Computed values

Calculations on tetragonal Sr2CuO2Br2 [I4/mmm, tetragonal] (r2SCAN+U+rVV10 relaxed structure) with r²SCAN+U+rVV10 with independent particles and HSE06's gap yield a high-frequency dielectric constant ε∞ of 3.93.

With PBE+D3, we obtain for niter (nitrate of potash) a high-frequency dielectric constant ε∞ of 2.11.

In the lab, NaV2O5 (Pmmn) shows an electronic permittivity of 4.9 (single crystal, along a, 300 K, oscillator fit to infrared reflectivity). With PBE+D3, we obtain for alpha′-NaV2O5 a high-frequency dielectric constant ε∞ of 7.47.

Calculations on orthorhombic PbHfO3 (lead hafnium oxide) [Pbam, orthorhombic] with revPBE+D3 yield a high-frequency dielectric constant ε∞ of 6.07.

Experimentally, BaF2 (Fm-3m) has an electronic permittivity of 2.15. With r²SCAN with independent particles and G0W0's gap, we obtain for cubic barium difluoride [Fm-3m, cubic] (geometry: r2SCAN) a high-frequency dielectric constant ε∞ of 2.14.

As measured, ZnSnAs2 (I-42d) has an electronic permittivity of 13 (in the basal plane). With HSE06+D3, we obtain for chalcopyrite ZnSnAs2 [I-42d] a high-frequency dielectric constant ε∞ of 11.6.

Experiment gives BeO (P63mc) an electronic permittivity of 2.95 (wurtzite). With DFT (r2SCAN), we obtain for wurtzite beryllium monoxide a high-frequency dielectric constant ε∞ of 2.95.

Calculations on monoclinic Li2SO4·H2O [P21, monoclinic] (geometry: r2SCAN) with r²SCAN with independent particles and HSE06's gap yield a high-frequency dielectric constant ε∞ of 2.25.

Calculations on copper metaborate CuB2O4 (r2SCAN+D3 geometry) with hybrid DFT (HSE06) (remark: on the structure from r²SCAN+D3) yield a high-frequency dielectric constant ε∞ of 3.15.

With PBE0, we obtain for NaCl-type ytterbium(II) sulfide a high-frequency dielectric constant ε∞ of 6.03.

With DFT (r2SCAN), we obtain for wolframite-type MgMoO4 [P2/c] a high-frequency dielectric constant ε∞ of 4.45.

With r²SCAN0, we obtain for BaTm2ZnO5 [Pnma] a high-frequency dielectric constant ε∞ of 3.78.

Experimentally, ZnO (P63mc) has an electronic permittivity of 3.73 (wurtzite, 300 K, square of refractive index). With r²SCAN with independent particles and r²SCAN's gap, we obtain for zincite (zinc monoxide) (geometry: r2SCAN) a high-frequency dielectric constant ε∞ of 4.37.

In experiments on BeTe (F-43m), the electronic permittivity is 7 (zinc blende, 298 K, infrared reflection). Calculations on BeTe [F-43m] with PBE+D3 yield a high-frequency dielectric constant ε∞ of 7.50.

Experimentally, LiI (Fm-3m) has an electronic permittivity of 3.8. With BLYP, we obtain for cubic LiI (lithium iodide) [Fm-3m, cubic] a high-frequency dielectric constant ε∞ of 3.79.

With hybrid DFT (HSE06), we obtain for Li3BO3 [P21/c] a high-frequency dielectric constant ε∞ of 2.48.